Computed values

LDA gives YPbAsI2 in P-6m2 (on the lattice of YPbPI2) a computed band gap of 0.56 eV. rev-vdW-DF2 gives trigonal As3In6P2Sb in #156 ((0001) plane strained biaxially by +1%) a computed band gap of 0.00 eV. PBE predicts that monoclinic C5HfNNb3Ti2 in #8 (+6.75% shear, axes [001] and [010]) has a computed band gap of 0.00 eV. PBE predicts that orthorhombic NiS3 in #47 has a computed band gap of 0.00 eV. r2SCAN predicts that hexagonal AsBaLi in #187 ((0001) plane strained biaxially by +1.2%) has a computed band gap of 0.95 eV. PBE predicts that trigonal Hg4SSeTe2 in #156 (ε = +2.4% along [0001], all other strain components zero) has a computed band gap of 0.00 eV. PBE+D3 gives rhombohedral Cd2Mg3Se3Te2 in #160 a computed band gap of 0.62 eV. GFN1-xTB (tight binding) gives GeSi3 in P2/m (+0.8% biaxial strain in the (001) plane) (remark: doubtful: the gap is so narrow that the bands may be crossed or inverted) a computed band gap of 0.10 eV. HSEsol gives orthorhombic AlGa2N2Sb in #44 a computed band gap of 0.00 eV. HSE03 gives a sheet of SSn (under an in-plane biaxial strain of -0.75%) a computed band gap of 1.67 eV. HSE06 predicts that ZrTiO4 in Cmmm (remark: doubtful: the step to a band edge, which was taken from another method's bands, may not hold here) has a computed band gap of 3.58 eV. As measured, ZrTiO4 (alloy, Pbcn) has a band gap of 3.65 eV (diffuse reflectance at room temperature). PBE0@PBE gives monoclinic Mg3N2O8 in #14 (uniaxial strain ∥ [001]: -1%) a computed band gap of 7.96 eV. PBEsol predicts that cubic F6K2Si in #225 has a computed band gap of 7.59 eV. In experiments on it, the optical gap is 9.6 eV (powder, 7.3 K, exciton peak in synchrotron VUV luminescence excitation spectrum). WC gives tetragonal HfO4Zr in #115 a computed band gap of 4.23 eV. HSE06@PBE predicts that monoclinic O2Si in #9 (+1.2% shear, axes [100] and [010]) has a computed band gap of 7.43 eV. In the lab, unstrained O2Si (amorphous, fused silica) shows a band gap of 9.0 eV (298 K). HSE06 predicts that chalcopyrite As2GeZn in #122 has a computed band gap of 0.84 eV. When As2GeZn (I-42d) is measured, the band gap is 1.15 eV. rSCAN gives tetragonal Se2SnZn in #123 a computed band gap of 0.00 eV. HSE06@PBE gives orthorhombic In2O3 in #60 (+2.25% shear, axes [010] and [100]) a computed band gap of 2.15 eV. Experimentally, unstrained In2O3 (Ia-3) has a band gap of 2.6 eV (298 K, indirect). PBE predicts that Ru2Br3I3 in Amm2 (+1.6% biaxial strain in the (100) plane) has a computed band gap of 0.00 eV. LAK predicts that trigonal Au3Ge4In in #164 has a computed band gap of 0.00 eV. LDA gives SiGe in Imm2 a computed band gap of 0.35 eV. Experiment gives Si0.5Ge0.5 (alloy, amorphous) an optical gap of 1.45 eV (film, hydrogenated a-Si,Ge:H, about 50 at.% Ge, glow discharge, Tauc plot). HSE06@PBE predicts that monoclinic Al2GaInO6 in #6 has a computed band gap of 4.22 eV. HSE06 predicts that tetragonal Cu6NbTaTe8 in #111 has a computed band gap of 1.59 eV. PBEsol gives tetragonal As3NaZn4 in #123 (remark: doubtful: the gap is so narrow that the bands may be crossed or inverted) a computed band gap of 0.05 eV. HSEsol gives monoclinic GePbSn4Te6 in #12 a computed band gap of 0.42 eV. revTPSS predicts that HfTa2C3 in P-3m1 has a computed band gap of 0.00 eV. WC predicts that tetragonal BaO9Sr2Ti3 in #123 ((001) plane strained biaxially by +0.8%) has a computed band gap of 1.76 eV. PBEsol predicts that orthorhombic NbO5Ta in #25 (+1.12% shear, axes [100] and [001]) has a computed band gap of 1.92 eV. GFN1-xTB (tight binding) gives cubic O2Ti in #227 ((001) plane strained biaxially by +0.75%) a computed band gap of 3.15 eV. Measurements on O2Ti (TiO2(B)) find a band gap of 3.0 eV (n-type). HSEsol gives monoclinic O6Si2Sn in #5 ((010) plane strained biaxially by +2.4%) a computed band gap of 4.91 eV. LDA (VWN) predicts that monoclinic HfSSe in #10 ((100) plane strained biaxially by +1.5%) has a computed band gap of 0.30 eV. r2SCAN gives orthorhombic CoIrRuTa in #47 (uniaxial strain ∥ [100]: -0.8%) a computed band gap of 0.00 eV.